Simulation summary

Task: estimate the DFT (r2SCAN) result for PtNi3 intermetallic [R-3m].
Answer: mean atomic volume 12 Å^3/atom

Task: estimate the DFT (r2SCAN) result for Cd2SnSe4 [I-4].
Answer: mean atomic volume 29 Å^3/atom

As measured, BaTeO4 (P21/c) has a volume of 16.71 Å³/atom (295 K, diffraction).
Q: What does hybrid DFT (HSE06) give for barium tellurate (BaTeO4) [P2_1/c]?
A: The mean atomic volume is 17 Å^3/atom.

Q: What does DFT (r2SCAN) give for ZrAgSn2 intermetallic [P4/mmm]?
A: The mean atomic volume is 21 Å^3/atom.

Task: estimate the r2SCAN+D3(BJ) result for NbSe2I2 [C2/m].
Answer: mean atomic volume 30 Å^3/atom

Q: What does hybrid DFT (HSE06) give for magnesium silver indium selenide (MgAgInSe3) [Cm]?
A: The mean atomic volume is 28 Å^3/atom.

Task: estimate the DFT (r2SCAN) result for TiAuIn [Cmcm].
Answer: mean atomic volume 18 Å^3/atom

Q: What does rVV10 give for TaPt2SSe5 [Cm]?
A: The mean atomic volume is 23 Å^3/atom.

Task: estimate the DFT (r2SCAN) result for Mg2SnSiP4 [I-4].
Answer: mean atomic volume 23 Å^3/atom

Q: What does DFT (PBEsol) give for manganese iron boride (MnFe7B8) [Cm]?
A: The mean atomic volume is 8 Å^3/atom.

Task: estimate the vdW-DF-cx result for indium rhodium bromide (InRhBr6) [C2].
Answer: mean atomic volume 29 Å^3/atom

Q: What does GAM give for beryllium copper sulfide (BeCuS2) [P-4m2]?
A: The mean atomic volume is 17 Å^3/atom.